First-principles data

Calculations on Zr3TiO6Se2 (Pm) with SCAN yield a calculated smallest direct gap of 1.401 eV.

Calculations on Mg6ZnSn (P4/mmm) with DFT-PBEsol yield a mean density of states in a window of roughly ±0.2 eV centred on EF of 0.418 states/eV per atom.

With MACE-MPA-0+D3(BJ) (machine-learned potential), we obtain for LiS4SbZn (I-4) (under 0.5 GPa) an incompressibility of 37 GPa.

With TPSS, we obtain for TlGeI3 (Pm-3m) a calculated band gap of 0.5 eV.

Calculations on an isolated sheet of GeSeSnTe (uniaxial strain of +1.6% in the sheet plane, transverse to the shortest primitive vector) with DFT (LDA) yield an energy relative to the unstrained structure of 0.610 meV/atom and a uniaxial stress as force per unit width (positive for tension) of 0.290 N/m.

With DFT-PBEsol, we obtain for Be3ZnO4 (Pm) a lowest zone-center optical phonon frequency (negative if imaginary) of 159.2 cm-1, an average ε∞ of 3.473 and a direction-averaged n(0) of 1.863.

With SevenNet-0 (machine-learned potential), we obtain for InNO4 (P3221) a volume of 11 Å³ per atom.

With HSEsol, we obtain for MgPb3Te6Zn2 (P3m1) a calculated smallest direct gap of 1.188 eV.

Calculations on CaN2Zn2 (P-3m1) with HSE06+D3(BJ) yield a calculated band gap of 1.7 eV. Measurements on CaN2Zn2 (P-3m1) find a band gap of 1.9 eV (crystalline CaN2Zn2, powder, 300 K, optical absorption).

Calculations on W6PtAl (Pm-3) with DFT-PBEsol yield a mean density of states in a window of roughly ±0.2 eV centred on EF of 0.420 states/eV per atom.

Calculations on zinc monoxide (ZnO) (+1% [0001] uniaxial strain) with DFT-PBE (remark: without LO-TO splitting) yield a highest optical phonon frequency at Γ of 508 cm-1. In experiments on ZnO (P63mc), the highest zone-centre phonon is 552 cm⁻¹ (the silent B1 mode, at 10 K, by inelastic neutron scattering, on a single crystal).

With DFT-r2SCAN, we obtain for Na2TaAsO6 (R-3) an electron effective mass m* of 0.45 m0.

Calculations on TaNbO5 (I4mm) with PET-OMAD-S (machine-learned potential) yield a volume of 19 Å³ per atom.

With DFT-PBEsol, we obtain for In3GaAs4 (Pmm2) (-1% biaxial strain in the (001) plane) a cell parameter a of 4.183 Å, a unit cell dimension b of 8.390 Å, a c-axis lattice parameter of 6.041 Å, a mass density of 5.591 g/cm³, an average nearest-neighbor distance of 2.542 Å and a minimum first-shell coordination distance d_min of Ga of 2.467 Å.

Calculations on F18Fe6LiNa2 (P321) with PBE+U yield a largest local magnetic moment (spin contribution) of 4.420 μ_B.

Calculations on As2Ga2InP (Imm2) ((001) in-plane biaxial strain of -3%, no out-of-plane cell relaxation) with DFT (LDA) yield an electron effective mass m* of 0.06 m0.